DFT results

| Formula | Space group | Case | Functional | Remark | Result | experimental value |
|---|---|---|---|---|---|---|
| Au2 Bi1 Y2 (101) surface | P4/mbm | 10.3 Å thick | DFT (PBEsol) | - | calculated band gap 0.00 eV | - |
| gamma-Fe | - | Co_Fe defect, Co doping level: 6.25% | r²SCAN+rVV10 | - | density of states within about 0.4 eV of the Fermi level 0.864 states/eV per atom; spin polarisation near the Fermi level -70.11 %; net spin moment of the cell 43.94 μB; largest spin moment on one atom 2.912 μB | - |
| MgNiSi | Pnma | (010) surface, 9.9 Å film | DFT (PBEsol) | - | work function 4.41 eV | - |
| Ni4 Pd1 Pt1 | F-43m | neutral V_Pd defect, supercell of 24 atoms | r2SCAN meta-GGA | - | largest shift of a host atom 0.127 Å | - |
| F8 Hg1 Mg4 Zn3 | R-3m | - | r2SCAN meta-GGA | - | density of states within about 0.4 eV of the Fermi level 0.123 states/eV per atom | - |
| Pd3Tl2Se2 | R-3m | - | DFT (PBEsol) | - | elastic constant C33 96.94 GPa; elastic constant C44 17.61 GPa; Poisson's ratio (Hill average) 0.366; longitudinal speed of sound in a polycrystal 2.984 km/s; transverse speed of sound in a polycrystal 1.373 km/s; elastic Debye temperature 168.9 K | - |
| Pu2Ni2Sn | P4/mbm | - | DFT-LDA | not the ground state | density of states within about 0.2 eV of the Fermi level 3.210 states/eV per atom; spin polarisation near the Fermi level 82.61 %; largest spin moment on one atom 4.586 μB | - |
| cubic GaSb | - | Ag_Ga defect, substitution level 1/16 | HSE06 hybrid DFT | - | calculated widest gap near the Fermi level 0.524 eV; calculated gap between filled and empty levels 0.000 eV | undoped GaSb (zincblende, F-43m): band gap 0.7 eV (300 K) |